Computed values

Zn4SSe3 [I-42m] | r2SCAN meta-GGA | volume: 21.9 Å³/atom
RbLi2AsBr6 [R-3] | DFT (PBEsol) | volume: 31.5 Å³/atom
RhV [No. 10], -1% biaxial strain in the (001) plane | PET-OMat-S (machine-learned potential) | volume: 13.5 Å³/atom [measured: unstrained RhV (P4/mmm): volume = 13.58 Å³/atom (diffraction)]
ReK2RbO4 [No. 82], at 10 GPa | SevenNet-0 (machine-learned potential) | volume: 16.6 Å³/atom
AgAs2F12 [No. 2] | r2SCAN+D3(BJ) | volume: 13.0 Å³/atom
HfTaMn2 [P4/mmm] | SevenNet-l3i5 (machine-learned potential) | volume: 15.2 Å³/atom
SnAu2Ni2Ag [No. 44] | WC | volume: 16.4 Å³/atom
Zn2AuHf [No. 216] | HSE12 | volume: 16.9 Å³/atom
Cu3W [No. 221] | CHGNet 0.3.0 (machine-learned potential) | volume: 12.7 Å³/atom
Sr3Ba3Se2Te4 [No. 5] | r2SCAN meta-GGA | volume: 38.6 Å³/atom
RuAsP [No. 31] | DFT (PBEsol) | volume: 15.4 Å³/atom
Ge2N2O [Cmc21] | MS1 | volume: 13.7 Å³/atom [measured: volume = 13.68 Å³/atom (diffraction)]
ZnMgSe2 [No. 160], +3% biaxial strain in the (0001) plane | DFT (PBEsol) | volume: 25.1 Å³/atom
AlGa3In4As8 [No. 115] | PET-OMat-S (machine-learned potential) | volume: 26.6 Å³/atom
In2Al3N5 [R-3m], -1% uniaxial strain along [11-20] | r2SCAN meta-GGA | volume: 9.9 Å³/atom
Sc2HfAu2 [P-3m1] | PET-MAD-S 1.6 (machine-learned potential) | volume: 21.9 Å³/atom
InRh2Fe [No. 123], -1.5% uniaxial strain along [100] | MACE-MPA-0 (machine-learned potential) | volume: 15.3 Å³/atom
MnCr2 [No. 63] | DFT (PBEsol) | volume: 10.9 Å³/atom
AlScCs2Te4 [No. 5] | LC-ωPBE | volume: 43.3 Å³/atom
InTlRb2Br4 [No. 10] | DFT (PBEsol) | volume: 37.5 Å³/atom
SnSi4GeC4 [No. 8] | N12 | volume: 12.6 Å³/atom
half-Heusler AgMgSb | DFT (PBEsol) | volume: 22.6 Å³/atom [measured: AgMgSb (I-4c2): volume = 22.27 Å³/atom (diffraction)]
CaO2 [No. 63] | DFT (PBEsol) | volume: 13.9 Å³/atom
Zr2Ti3MoC6 [P4/mmm] | r2SCAN meta-GGA | volume: 11.2 Å³/atom
TiSi2O6 [No. 162] | r2SCAN+rVV10 | volume: 8.6 Å³/atom
triclinic V2Mg2O7, -0.8% uniaxial strain along [100] | MACE-MPA-0 (machine-learned potential) | volume: 12.8 Å³/atom [measured: unstrained V2Mg2O7 (P-1): volume = 12.13 Å³/atom (diffraction)]
RhMo2Nb2Ta [No. 107], at 16 GPa | r2SCAN+SOC | volume: 15.5 Å³/atom
AlAgSiSe4 [No. 82] | HSE06 hybrid DFT | volume: 24.9 Å³/atom
Heusler InCu2Sc, -1% biaxial strain in the (001) plane | DFT-LDA | volume: 15.1 Å³/atom [measured: unstrained InCu2Sc (Fm-3m): volume = 16.09 Å³/atom (diffraction)]
Zn3HgS2Te2 [No. 156] | r2SCAN meta-GGA | volume: 25.5 Å³/atom
HfBaAs2 [No. 166] | r2SCAN meta-GGA | volume: 26.5 Å³/atom
Na4BaAs2 [R-3m] | DFT (PBEsol) | volume: 26.5 Å³/atom